Computed values

* orthorhombic ordered Ga$_{0.8}$Al$_{0.2}$As (Imm2, no. 44): revPBE+D3(BJ) harmonic mean of the directional hole effective masses 0.113 mₑ
* tetragonal Mn$_{6}$RuPtN$_{2}$ (P4/mmm, no. 123), (001)-plane biaxial strain: +0.75%: MACE-MPA-0 (machine-learned potential) volume per atom 11 Å³ per atom
* trigonal TiSn$_{3}$S$_{7}$Se (P3m1, no. 156), uniaxial [11$\bar{2}$0] strain of -1.5%: rev-vdW-DF2 unit cell dimension c 23.70 Å, calculated density 4.362 g cm⁻³, ⟨d$_{NN}$⟩ 2.543 Å, minimum first-shell distance around Ti 2.420 Å, longest Ti–neighbour distance in the first coordination sphere 2.573 Å, average lateral strain 0.431 %
* cubic molybdenum ditelluride (MoTe$_{2}$) (Pa$\bar{3}$, no. 205): rev-vdW-DF2 density of states N(E) averaged over approximately E$_{F}$ ± 0.4 eV 0.682 states/eV per atom, spin polarisation of the electronic states near the Fermi level -42.64 %, maximum local spin moment 1.735 μ_B, total energy with respect to the P21/m structure 359.1 meV per atom
* cubic Sr$_{2}$TiMnO$_{6}$ (Fm$\bar{3}$m, no. 225): GGA-PBE (remark: not the ground state) maximum local spin moment 2.482 μ_B
* Fe2CoGa (P4/mmm): PET-OMat-S (machine-learned potential) volume per atom 12 Å³ per atom; vs measured: Fe2CoGa (Fm-3m): volume = 11.99 Å³/atom (diffraction)
* orthorhombic BaSrZrSnO$_{6}$ (Pmmm, no. 47): LDA E$_{f}$ -3.2 eV/atom
* hexagonal Au$_{2}$AgSi (P$\bar{6}$m2, no. 187), external pressure of 0.5 GPa: LDA density of states N(E) averaged over approximately E$_{F}$ ± 0.4 eV 0.337 states/eV per atom
* rhombohedral Ba$_{2}$BiSbO$_{6}$ (R$\bar{3}$, no. 148), +1.6% biaxial strain in (10$\bar{1}$0), no Poisson relaxation: GGA-PBEsol (remark: without LO-TO splitting) top zone-centre optical mode 626 cm^-1
* Ga3PSb2 (C2221): GGA-PBEsol (remark: doubtful: it includes the strain energy of another functional's geometry) E$_{f}$ -0.2 eV/atom
* monoclinic CrNiBAs (Pm, no. 6), external pressure of 6 GPa: GGA-PBEsol density of states N(E) averaged over approximately E$_{F}$ ± 0.2 eV 0.620 states/eV per atom
* rhombohedral ordered In$_{0.5}$GaAl$_{0.5}$O$_{3}$ (R3, no. 146): MACE-MPA-0 (machine-learned potential) (remark: without LO-TO splitting) top zone-centre optical mode 644 cm^-1
* rhombohedral Cr$_{3}$ReSi$_{4}$ (R3, no. 146): GGA-PBE (remark: doubtful) volume per atom 13 Å³ per atom
* tetragonal Sr$_{2}$ZrSnO$_{6}$ (P4/m, no. 83): LAK harmonic mean of the directional hole effective masses 1.176 mₑ
* InCo3BiS2 (R-3m): revTPSS (remark: doubtful: it includes the strain energy of another functional's geometry) E$_{f}$ -0.3 eV/atom
* Fe7Co (P2/m), -1% uniaxial strain along [010]: GGA-PBEsol density of states N(E) averaged over approximately E$_{F}$ ± 0.2 eV 0.901 states/eV per atom, spin polarisation of the electronic states near the Fermi level 25.75 %, maximum local spin moment 2.356 μ_B, E$_{strained}$ − E$_{unstrained}$ 0.896 meV per atom, stress along the uniaxial loading direction (positive for tension) -2.473 GPa
* orthorhombic Li$_{3}$NbS$_{2}$Te$_{2}$ (Cmm2, no. 35): PET-OMat-S (machine-learned potential) incompressibility 23 GPa
* monoclinic Rb$_{2}$K$_{2}$Ni$_{2}$O$_{5}$ (P2$_{1}$/c, no. 14): PBE+U volume per atom 18 Å³ per atom
* monoclinic OsSbSe (P2$_{1}$/c, no. 14), (001)-plane biaxial strain: +0.8%: GGA-PBEsol longest Se–neighbour distance in the first coordination sphere 2.751 Å, lattice strain Δd/d$_{0}$ of the (001) planes -0.426 %
* trigonal NbSiCSn (P3m1, no. 156): optB86b-vdW density of states N(E) averaged over approximately E$_{F}$ ± 0.4 eV 0.610 states/eV per atom
* 18R-zinc(II) sulfide, +1.5% biaxial strain in (0001), no Poisson relaxation: PET-MAD-S 1.6 (machine-learned potential) E$_{strained}$ − E$_{unstrained}$ 4.710 meV per atom, mean in-plane stress (negative in compression) 2.515 GPa
* hexagonal manganese phosphide (MnP) (P6$_{3}$/mmc, no. 194): rSCAN (remark: not the ground state) net magnetization 1.5 μB/atom; vs measured: MnP (Pnma): saturation moment per atom = 0.65 μB (single crystal, 0 K)
* SnGeS2Se2, sheet: HSE06@PBE electron affinity (EA) 5.4 eV
* tetragonal La$_{4}$InSnGe$_{4}$ (P4/m, no. 83): SevenNet-0 (machine-learned potential) volume per atom 27 Å³ per atom